First-principles data

At the hybrid DFT (HSE06) level, CsAu (Cmcm) shows a calculated least direct gap of 0.43 eV.
According to r2SCAN+rVV10, Li2CdCl4 (C2) has a calculated least direct gap of 4.75 eV.
According to hybrid DFT (HSE06), K2OsO2(OH)4 (I4/mmm) has a calculated least direct gap of 1.73 eV.
According to hybrid DFT (HSE06), Cs2NiSbAs (P21/m) has a calculated least direct gap of 1.70 eV.
According to r2SCANh, LaTiO3Br (C2/m) has a calculated least direct gap of 4.36 eV, a density of 4.98 g/cm³ and an energy above competing phases of 24 meV/atom.
According to hybrid DFT (HSE06), Cs2KYCl6 (Fm-3m) has a calculated least direct gap of 6.44 eV and a density of 2.81 g/cm³.
According to DFT (r2SCAN), NaLiBa2H6 (P-6m2) has a calculated least direct gap of 3.43 eV.
At the hybrid DFT (HSE06) level, KAg3HfS4 (P-43m) shows a calculated least direct gap of 3.13 eV.
According to PBE0, Cs2LiLuF6 (Fm-3m) has a calculated least direct gap of 10.02 eV, a density of 5.42 g/cm³ and an energy above competing phases of 41 meV/atom.
According to r2SCAN+U, Cs3NiO2(O2)2 (C2) has a calculated least direct gap of 0.80 eV.
According to HSE06+D3, Cs3BeHBr4 (C2/m) has a calculated least direct gap of 5.91 eV and a density of 3.93 g/cm³.
At the hybrid DFT (HSE06) level, BiCuP2Se6 (R-3) shows a calculated least direct gap of 2.17 eV. Experiment gives BiCuP2Se6 (P-31c) a band gap of 1.2 eV (powder, 295 K, diffuse reflectance).
At the hybrid DFT (HSE06) level, Pd(OH)2 (C2) shows a calculated least direct gap of 3.41 eV.
According to hybrid DFT (HSE06), CsZnAs (P63/mmc) has a calculated least direct gap of 1.14 eV.
According to hybrid DFT (HSE06), NbCoGe (F-43m) has a calculated least direct gap of 2.00 eV.
At the hybrid DFT (HSE06) level, HgF (I4/mmm) shows a calculated least direct gap of 3.64 eV.
At the r2SCAN+D4 level, OH2SeCl2 (P1) shows a calculated least direct gap of 1.23 eV.
According to hybrid DFT (HSE06), La2Fe2O3S2 (I4/mmm) has a calculated least direct gap of 2.94 eV.
At the hybrid DFT (HSE06) level, Cs2KSb (Fm-3m) shows a calculated least direct gap of 1.44 eV.
According to hybrid DFT (HSE06), perovskite LaYO3 has a calculated least direct gap of 6.36 eV, a density of 6.04 g/cm³ and an energy above competing phases of 31 meV/atom.
At the hybrid DFT (HSE06) level, Rb3KSe2 (P21/m) shows a calculated least direct gap of 2.86 eV.
According to hybrid DFT (HSE06), CrMoO3 (R-3) has a calculated least direct gap of 2.60 eV and a density of 6.28 g/cm³.
According to r2SCAN+D4, Si3H3OBr7·2H2O (P1) has a calculated least direct gap of 4.82 eV.
According to HSEsol, CsInSnCl6 (P21) has a calculated least direct gap of 4.54 eV, a calculated band gap with spin-orbit coupling of 4.43 eV, a density of 3.44 g/cm³ and an energy above competing phases of 6 meV/atom.
According to hybrid DFT (HSE06), CuPF6 (R-3) has a calculated least direct gap of 3.82 eV.
According to hybrid DFT (HSE06), NaBa2TcH6 (Fm-3m) has a calculated least direct gap of 2.43 eV.
At the r2SCAN+rVV10 level, BiCmBr6 (R3) shows a calculated least direct gap of 3.57 eV.
At the HSE06+D3 level, BiInS3 (Pnma) shows a calculated least direct gap of 2.34 eV, a density of 6.11 g/cm³ and an energy above competing phases of -3 meV/atom. As measured, BiInS3 (Pnma) has a band gap of 1.3 eV (film, 500 nm, optical absorption).
At the DFT (r2SCAN) level, FeSe2 (Cmce) shows a calculated least direct gap of 0.47 eV.
According to hybrid DFT (HSE06), LuInTe2 (R-3m) has a calculated least direct gap of 1.43 eV.
At the hybrid DFT (HSE06) level, KHf2O3F3 (P-6) shows a calculated least direct gap of 5.58 eV.
According to hybrid DFT (HSE06), titanite-type MnSi2O5 has a calculated least direct gap of 5.40 eV, a density of 4.06 g/cm³ and an energy above competing phases of 95 meV/atom.